First-principles data

monoclinic Bi2Sb2SeSTe4 in Cm
functional: r²SCAN
ρ_calc: 6.522 g/cm3
average nearest-neighbour interatomic distance: 2.945 Å
lattice constant a: 21.03 Å
unit-cell edge length b: 4.252 Å
cell length c: 7.367 Å
lattice angle β of the conventional cell: 97.32 °

monoclinic Cs6InAs3 in P21/m
functional: r2SCAN+D3(BJ)-ATM
remark: doubtful: it includes the strain energy of another functional's geometry
ΔHf: -0.59 eV per atom

trigonal Ga6AsP2Sb3 in P31m
functional: PBE
lattice constant a: 7.207 Å
cell length c: 6.875 Å
ρ_calc: 4.944 g/cm3
average nearest-neighbour interatomic distance: 2.486 Å
shortest nearest-neighbor distance: 2.397 Å

tetragonal Na5Cd2As3 in I4/mmm
functional: r²SCAN
density of states within about 0.4 eV of the Fermi energy: 0.041 states/eV per atom

Ga3Se2S, nanosheet
functional: PBE
max. Γ phonon freq. (computed cell): 323.6 cm^-1

trigonal HgTiN2 in P3m1
functional: PBE
B0: 125 GPa

orthorhombic Sr3SnHfTiO9 in Amm2
functional: PBEsol
ΔHf: -3.02 eV per atom

(110)-oriented rock-salt yttrium monobismuthide surface in Fm-3m, 13.2 Å film
functional: vdW-DF-cx
density of states within about 0.2 eV of the Fermi energy: 0.265 states/eV per atom

(11-20)-oriented rhombohedral CdZnTe2 surface in R3m, 8.9 Å film
functional: PBEsol
E_surf: 0.27 J/m2

SnGe2O6 in C2/c, Bi substituting for Sn, 1 in 4
functional: HSE06
calculated largest energy gap near the Fermi level: 2.086 eV
calculated highest occupied to lowest unoccupied eigenvalue gap: 1.064 eV
net spin magnetisation per cell: 1 Bohr magnetons
largest local spin magnetic moment μ_spin: 0.194 Bohr magnetons

SnCu, thin (10-10)-oriented layer, about 11 Å thick, with Ti for the outermost Sn
functional: RPBE
calculated electronic band gap: 0.00 eV

(010)-oriented fergusonite yttrium orthoniobate surface in C2/c, 16.4 Å film
functional: r²SCAN
CBM depth below vacuum: 3.56 eV

InF3 in R-3c, Sn substituting for In, 12.5% Sn
functional: LDA
remark: doubtful: it relaxed to a cell whose proportions differ from the given one's by over 8%
net spin magnetisation per cell: 0.000 Bohr magnetons
largest local spin magnetic moment μ_spin: 0.000 Bohr magnetons

CsKBr2, thin (11-20)-oriented layer, about 7 Å thick, with Tl for the outermost Cs
functional: PBEsol
VBM depth below vacuum: 5.69 eV

Pb6SeS5 in C2/m
functional: HSE06
calculated electronic band gap: 1.00 eV

rhombohedral PbHgSe2 in R3m, nanosheet, 2 layers
functional: HSE06@PBE
calculated electronic band gap: 0.75 eV

trigonal GeSi3 in P3m1, neutral Si vacancy (VSi) (site 6 of 12), 48-atom cell
functional: r²SCAN
remark: doubtful
net spin magnetisation per cell: 0.188 Bohr magnetons
largest local spin magnetic moment μ_spin: 0.029 Bohr magnetons

orthorhombic MnNiF4 in Cmmm, neutral F vacancy (VF) (next to 1 Mn and 2 Ni), 24-atom cell
functional: HSE06
calculated largest energy gap near the Fermi level: 1.815 eV
calculated highest occupied to lowest unoccupied eigenvalue gap: 1.815 eV
net spin magnetisation per cell: 13 Bohr magnetons
largest local spin magnetic moment μ_spin: 4.196 Bohr magnetons

(111)-oriented fcc metallic rhodium surface, 6.6 Å film
functional: vdW-DF-C09
WF: 5.09 eV
experiment: work function = 5.6 eV ((111) face)

(010)-oriented orthorhombic MoMn surface in Cmmm, 12.7 Å film
functional: WC
remark: doubtful: it includes the strain energy of another functional's geometry
E_surf: 3.00 J/m2

Janus PtSSe in P3m1, nanosheet, 5 layers
functional: PBE+D3(BJ)
density of states within about 0.2 eV of the Fermi energy: 0.171 states/eV per atom

Ga2PAs in P3m1, (11-20) surface, 7.8 Å film
functional: PBEsol
VBM depth below vacuum: 5.36 eV

VSi2, (0001) film, about 8 Å thick, with W for the outermost V
functional: PBEsol
density of states within about 0.2 eV of the Fermi energy: 0.565 states/eV per atom

monoclinic InAl3N2As2 in Pm
functional: PBE
mean separation ⟨d⟩ between arsenic and its 4 closest neighbors: 2.433 Å